Simulation summary

According to DFT-r2SCAN, yttrium iron germanide (YFeGe2) (space group R-3m, No. 166) (remark: not the ground state; doubtful) has an elastic constant C44 of 53.85 GPa, a Poisson's ratio (Hill average) of 0.337, a longitudinal speed of sound in a polycrystal of 4.609 km/s, a transverse speed of sound in a polycrystal of 2.284 km/s and an elastic Debye temperature of 289.6 K.

According to r2SCAN+rVV10+SOC, the (10-11) facet of ilmenite-type CaSnO3 (18.2 Å film) has an ionization energy of 5.24 eV. In the lab, CaSnO3 (Pnma) shows an ionisation energy of 8.207 eV (film, 17 nm, in situ UPS).

At the DFT-r2SCAN level, zirconium tantalum platinum germanide (Zr3TaPt2Ge4) (space group Cm, No. 8) shows a density of 10.70 g/cm³, a mean distance to the nearest neighbour of 2.592 Å, a lattice constant a of 10.35 Å, a lattice constant b of 3.914 Å, a lattice constant c of 9.724 Å and a β of the conventional cell of 116.5 °.

At the DFT-HSE06 level, the (11-20) facet of intermetallic Sc4RhInGa2 (space group R-3m, No. 166) (7.1 Å film) shows a calculated band gap of 0.00 eV.

At the DFT-PBEsol level, TiMo2Ga2 (space group P4/mbm) shows a density of states within about 0.2 eV of the Fermi level of 0.402 states/eV per atom, a shear modulus (Hill average) of 110.1 GPa, a Young's modulus (Hill average) of 277.3 GPa, an elastic constant C11 of 305.9 GPa, an elastic constant C12 of 138.5 GPa and an elastic constant C13 of 129.6 GPa.

At the rev-vdW-DF2 level, ordered Si2Se0.5S0.5 (space group P-1, No. 2) (remark: doubtful: it relaxed to a cell whose proportions differ from the given one's by over 8%) shows a bulk modulus of 38 GPa.

According to PBEsol+DMFT, the point defect V_Mg^{×} in intermetallic MgFe2 (space group Fd-3m, No. 227) (24-atom cell) has a largest lasting moment of a d shell in the paramagnet of 1.913 μB and a largest instantaneous moment of a d shell of 2.403 μB.

According to DFT-PBEsol, the point defect Mn_W^{×} in intermetallic WCrMn4 (space group F-43m, No. 216) (24-atom cell, from the pure elements) (remark: doubtful: the cells may differ in a second way, such as a distortion that only some of them made, so their differences needn't come from the stated change) has a defect formation energy of 0.52 eV.

According to DFT-HSE06, the point defect Zn_Cu^{×} in intermetallic RuCuZn2 (space group C2/m, No. 12) (36-atom cell) has a density of states within about 0.4 eV of the Fermi level of 0.372 states/eV per atom.

At the DFT-HSE06 level, the point defect Cl_Te (site 5 of 5) in ordered ZnSe0.375Te0.625 (space group P3m1, No. 156) (1 in 15) (remark: doubtful) shows a calculated widest gap near the Fermi level of 1.207 eV.

According to DFT-r2SCAN, the (110) facet of fluorite-type RaF2 (9.0 Å film) has an ionization energy of 6.58 eV.

According to DFT-PBEsol, the point defect V_Au^{×} in intermetallic La3Rh7Au2 (space group C2/m, No. 12) (36-atom cell) has a density of states within about 0.4 eV of the Fermi level of 0.840 states/eV per atom.

At the rVV10 level, the point defect Sb_Cu in CuSiO3 (space group Pmma, No. 51) (1 in 8) (remark: not the ground state) shows a lattice constant a of 9.416 Å, a lattice constant b of 2.887 Å, a lattice constant c of 4.693 Å, a mean distance from the doped site to its 4 nearest neighbours of 2.135 Å and a change in volume per atom of 7.632 %.

At the DFT-HSE06 level, the (101) surface of VWPd4 (space group P4/mmm) (10.6 Å film) shows a density of states within about 0.2 eV of the Fermi level of 0.474 states/eV per atom, a spin polarisation near the Fermi level of 11.40 % and a largest spin moment on one atom of 2.218 μB.

At the DFT-r2SCAN level, the point defect Mn_Ru in skutterudite BaRu4Sb12 (1 in 8) shows a density of states within about 0.4 eV of the Fermi level of 0.457 states/eV per atom, a spin polarisation near the Fermi level of -1.33 %, a net spin moment of the cell of 2.988 μB and a largest spin moment on one atom of 3.512 μB.

At the HISS level, the point defect V_Al^{×} (12-fold site) in intermetallic Ca2PdCuAl4 (space group Amm2, No. 38) (32-atom cell) shows a density of states within about 0.4 eV of the Fermi level of 0.343 states/eV per atom.

At the HSE12s level, the (110) surface of CoPd3 (space group P4/mmm) (3.8 Å film) shows a work function of 4.68 eV.

According to DFT-PBEsol, yttrium aluminum oxide (Y4Al2O) (space group I4/mmm, No. 139) has an energy of formation of -1.06 eV/atom.

At the PET-OMAD-S (machine-learned potential) level, Hf2As (space group P-62m) shows a shear modulus (Hill average) of 57.78 GPa, a Young's modulus (Hill average) of 151.0 GPa, an elastic constant C11 of 198.0 GPa, an elastic constant C12 of 93.92 GPa, an elastic constant C13 of 103.7 GPa and an elastic constant C33 of 174.4 GPa.

According to vdW-DF2, a (0001)-oriented film of intermetallic Mn2Ga2Sn (about 15 Å thick (on the ordered crystal's own axes), with Cd for the outermost Ga) has a density of states within about 0.2 eV of the Fermi level of 0.693 states/eV per atom, a spin polarisation near the Fermi level of 2.57 % and a largest spin moment on one atom of 2.502 μB.

According to DFT-PBEsol, the (11-20) surface of Au2Zn3 (space group P-3m1) (8.6 Å film) (remark: doubtful) has a density of states within about 0.2 eV of the Fermi level of 0.319 states/eV per atom.

At the DFT-HSE06 level, the point defect Se_As in CdSnPAs (space group I212121, No. 24) (1 in 8) shows a substitution energy of 0.26 eV.

According to CAM-B3LYP, mercury tungsten oxide (HgWO4) (space group C2/c, No. 15) has a calculated widest gap near the Fermi level of 6.809 eV and a calculated gap between filled and empty levels of 6.809 eV.

According to HSEsol, the point defect Ga_Cu (site 2 of 3) in η2-AlCu (space group C2/m, No. 12) (20% Ga) has a density of states within about 0.4 eV of the Fermi level of 0.236 states/eV per atom.

At the DFT-r2SCAN level, YV2Al4 (space group I4/mmm) shows a density of states within about 0.4 eV of the Fermi level of 0.651 states/eV per atom.

According to DFT-PBEsol, the point defect As_Si in wurtzite-stannite MgCu2SiS4 (1 in 4) (remark: doubtful: the moment doesn't fit the electron count, so bands are partly filled on this k-mesh) has a net spin moment of the cell of 0.665 μB and a largest spin moment on one atom of 0.073 μB.

According to MACE-MPA-0 (machine-learned potential), B1 InSe has a volume of 26.5 Å³/atom.

According to r2SCAN+D3(BJ), the point defect Br_Se (site 3 of 3) in ordered InSe0.75S0.25 (space group P3m1, No. 156) (8.33% Br) (remark: doubtful: the moment doesn't fit the electron count, so bands are partly filled on this k-mesh) has a net spin moment of the cell of 0.556 μB and a largest spin moment on one atom of 0.036 μB.

At the DFT-HSE06 level, the (11-20) facet of NaAcPo2 (space group R-3m, No. 166) (9.6 Å film) shows an electron affinity of 2.79 eV.

At the r2SCAN+SOC level, the point defect Nb_W in hafnium tungsten titanium oxide (HfWTi2O8) (space group P-4m2, No. 115) (1 in 4) (remark: doubtful) shows a substitution energy of -3.04 eV.

At the DFT-PBEsol level, Zn substituting for Pd (site 2 of 7) in Pt3Pd13 (space group Amm2) (1 in 26) shows a density of states within about 0.4 eV of the Fermi level of 1.527 states/eV per atom.

At the DFT-PBEsol level, the (010) facet of europium hydride (EuH2) (space group Pnma, No. 62) (3.6 Å film) shows a distance between the film's outermost nuclei of 2.497 Å and a shortest distance between two atoms of 2.354 Å.